DFT results

Pr$_2$C$_{24}$Br$_5$ in #12
functional: r2SCAN+rVV10
compression modulus: 100 GPa

MnGeO$_4$ in #65
functional: HSE06
computed minimum vertical gap between the valence and conduction bands: 3.00 eV
computed E$_g$ (with SOC): 2.53 eV

CdNiTi$_2$O$_7$ in #63
functional: r2SCAN
computed band gap: 1.01 eV

MoAlSi in #153, (2$\bar{1}$$\bar{1}$2) surface plane
functional: r2SCAN
surface energy σ: 2.35 J/m^2

Ga$_3$AsS$_3$ in #36
functional: HSE06
computed band gap: 2.57 eV

LaMoN$_3$ in #161
functional: r2SCAN
average volume per atom: 13.1 Å^3/atom

Sc$_2$CSe in #194, (10$\bar{1}$0) surface plane
functional: RPBE
RPBE molecular adsorption energy of NH$_3$: -0.74 eV

BaRh$_8$Ga$_6$Bi$_2$ in #123, (001) surface plane
functional: r2SCAN
surface energy σ: 0.29 J/m^2

ZnGaSnAs3 in Imm2
functional: HSE06
computed minimum vertical gap between the valence and conduction bands: 0.61 eV
computed E$_g$ (with SOC): 0.53 eV

ordered CoSn$_{0.0625}$Si$_{0.9375}$ in #146
functional: r2SCAN
magnetization M: 0.00 Bohr magnetons per atom

CdBrCl in #62
functional: r2SCAN+rVV10
magnetization M: 0.00 Bohr magnetons per atom

CsNdSe2 in R-3m
functional: HSE06
remark: 4f levels left out
computed band gap: 2.57 eV

Ca$_2$Pd$_2$Sn in #127, treated as non-magnetic
functional: r2SCAN
E$_{form}$: -0.73 eV per atom

Nb4Pt4In3Ga in P-43m
functional: PBEsol
E$_{form}$: -0.46 eV per atom

GeN in P63/mmc
functional: r2SCAN+rVV10
E$_{form}$: 0.01 eV per atom

Sn$_7$Ge$_{15}$IrO$_{44}$(AsO$_4$) in #1
functional: r2SCANh
computed E$_g$ (with SOC): 1.67 eV
mass per unit volume: 5.22 g/cm3
E$_{hull}$ (compound itself excluded from the hull): 85 meV per atom

Rb$_8$K$_6$Si$_4$Te$_3$F$_{24}$ in #166, (0001) surface plane
functional: r2SCAN
ionization potential: 3.21 eV

YIn(BO3)2 in R-3
functional: HSE06
computed band gap: 5.82 eV

NaAlO2 in I-42d
functional: r2SCAN
mass per unit volume: 2.82 g/cm3
cohesive energy E$_c$: 5.39 eV per atom
experimental value: NaAlO2 (β, Pna21): density = 2.693 g/cm³

magnesium oxide
functional: r2SCAN+U
average volume per atom: 9.3 Å^3/atom
experimental value: volume = 9.34 Å³/atom (diffraction)

ScCo$_4$B$_4$ in #137
functional: r2SCAN
mass per unit volume: 6.54 g/cm3
E$_{hull}$ (compound itself excluded from the hull): 3 meV per atom
cohesive energy E$_c$: 5.74 eV per atom
DOS at the Fermi level: 0.32 per eV per atom

MnIrO$_4$ in #65
functional: r2SCAN
magnetization M: 0.35 Bohr magnetons per atom

Cd$_2$Al$_6$Te$_{11}$ in #5
functional: r2SCAN+rVV10
average volume per atom: 31.9 Å^3/atom

Th$_3$Os$_4$Si$_4$ in #71
functional: r2SCAN
mass per unit volume: 12.35 g/cm3
E$_{hull}$ (compound itself excluded from the hull): 45 meV per atom
cohesive energy E$_c$: 7.00 eV per atom
DOS at the Fermi level: 0.58 per eV per atom